When La2Zn (space group P4/mmm, No. 123) is calculated with HSE06, the mean density of states in a window of roughly ±0.2 eV centred on E_F is 0.879 states/eV per atom, the Hill shear modulus is 22.12 GPa, the E_Hill is 54.46 GPa, the c11 is 62.79 GPa, the c12 is 21.99 GPa and the c13 is 23.45 GPa.
When Au3Hf2Mg (space group P4/mmm, No. 123) (at 10 GPa) is calculated with N12, the mean density of states in a window of roughly ±0.2 eV centred on E_F is 0.702 states/eV per atom.
We ran PBEsol on 211 MAX phase AlV2C (-1.5% biaxial strain in (10-10), no Poisson relaxation) and found that its mean density of states in a window of roughly ±0.2 eV centred on E_F is 0.529 states/eV per atom, its E_strain is 7.809 meV per atom and its mean in-plane stress σ_∥ (positive = tensile) is -7.293 GPa.
When A15 AuNb3 (+3% biaxial strain in (111), no Poisson relaxation) is calculated with PBEsol, the mean density of states in a window of roughly ±0.2 eV centred on E_F is 1.482 states/eV per atom, the E_strain is 39.04 meV per atom and the mean in-plane stress σ_∥ (positive = tensile) is 11.12 GPa.
When Nb2TiSi6 (space group C222, No. 21) is calculated with r2SCAN, the mean density of states in a window of roughly ±0.2 eV centred on E_F is 0.242 states/eV per atom.
We ran r2SCAN on ZnYMgGe2 (space group P3m1, No. 156) and found that its mean density of states in a window of roughly ±0.2 eV centred on E_F is 0.406 states/eV per atom, its Drude plasma energy ħω_p averaged over directions is 4.745 eV, its ω_p (basal plane) is 4.734 eV, its intraband plasma energy for polarisation parallel to the c axis is 4.767 eV, its ρ × λ (directional average) is 15.38 10⁻¹⁶ Ω m² and its resistivity–mean free path product in the basal plane is 15.43 10⁻¹⁶ Ω m².
When GaYGe2 (space group P4/mmm, No. 123) is calculated with LDA, the mean density of states in a window of roughly ±0.2 eV centred on E_F is 0.349 states/eV per atom, the Hill shear modulus is 38.10 GPa, the E_Hill is 99.31 GPa, the c11 is 123.9 GPa, the c12 is 63.69 GPa and the c13 is 66.74 GPa.
When NiAs-type TiSe (space group P63/mmc, No. 194) ((11-20) in-plane biaxial strain of +2%) is calculated with HISS, the mean density of states in a window of roughly ±0.2 eV centred on E_F is 0.262 states/eV per atom and the mean in-plane stress σ_∥ (positive = tensile) is 4.449 GPa.
When V2Hf2C3 (space group I4/mmm, No. 139) is calculated with HSE06, the mean density of states in a window of roughly ±0.2 eV centred on E_F is 0.277 states/eV per atom.
We ran PBEsol on ZnRh4La2Ge3 (space group P-4m2, No. 115) and found that its mean density of states in a window of roughly ±0.2 eV centred on E_F is 0.667 states/eV per atom, its Hill shear modulus is 35.70 GPa, its E_Hill is 98.79 GPa, its c11 is 177.4 GPa, its c12 is 120.2 GPa and its c13 is 124.1 GPa.
We ran HSE06 on Co3Mn (space group Pm-3m, No. 221) and found that its mean density of states in a window of roughly ±0.2 eV centred on E_F is 0.278 states/eV per atom, its spin polarization near the Fermi level is -26.00 % and its maximum site-projected spin moment is 3.954 μ_B. Experiment gives Co0.75Mn0.25 (alloy, Fm-3m) an ordered moment of 0.6 μB (for Co, average moment).
We ran r2SCAN on RuMo2 (space group Cmme, No. 67) (at the lattice parameters of Mo2Ag) and found that its mean density of states in a window of roughly ±0.2 eV centred on E_F is 1.187 states/eV per atom, its Drude plasma energy ħω_p averaged over directions is 5.845 eV and its ρ × λ (directional average) is 7.091 10⁻¹⁶ Ω m².